Computed values

## TaRuPt4 [F-43m]
r2SCAN results
volume: 16.1 Å³/atom

## La2PtN2 [Fmmm]
vdW-DF3-opt2 results
volume: 17.7 Å³/atom

## scheelite-type ScVO4 [I41/a]
r2SCAN results
volume: 10.5 Å³/atom
measured: ScVO4 (I41/amd): volume 11.79 Å³/atom (296 K, diffraction)

## PdTa4 [P-1]
PBEsol results
volume: 17.1 Å³/atom

## AlN [P42/mnm]
HSE06 results
volume: 10.8 Å³/atom
measured: AlN (P63mc): volume 10.43 Å³/atom (diffraction)

## AlBaIrSr [Cm]
r2SCAN results
volume: 35.2 Å³/atom

## NSc3Zn [R-3c]
PET-OMAD-S+D3(BJ) (machine-learned potential) results
volume: 15.8 Å³/atom

## CoPd [P-6m2]
PBEsol results
volume: 12.7 Å³/atom

## Al3Fe2Ir [P4/mmm]
PET-OMat-S (machine-learned potential) results
volume: 12.5 Å³/atom

## Ca8N4P [F-43m]
PBEsol results
volume: 22.0 Å³/atom

## YRh2B2C [Fmmm]
HSE06 results
volume: 12.1 Å³/atom

## AlInZr2 [Pmmm]
PET-OMat-S (machine-learned potential) results
volume: 20.8 Å³/atom

## MoO6V2 [P42/mnm]
r2SCAN results
volume: 10.0 Å³/atom

## CrFeO6Sr4 [C2/m]
MACE-MPA-0 (machine-learned potential) results
remark: not the ground state
volume: 15.6 Å³/atom

## ORa [P63/mmc]
PET-MAD-S 1.6 (machine-learned potential) results
volume: 22.6 Å³/atom

## Co5CuTi4 [P4/mmm]
EAM (force field) results
remark: doubtful: it relaxed to a cell whose proportions differ from the given one's by over 8%
volume: 13.6 Å³/atom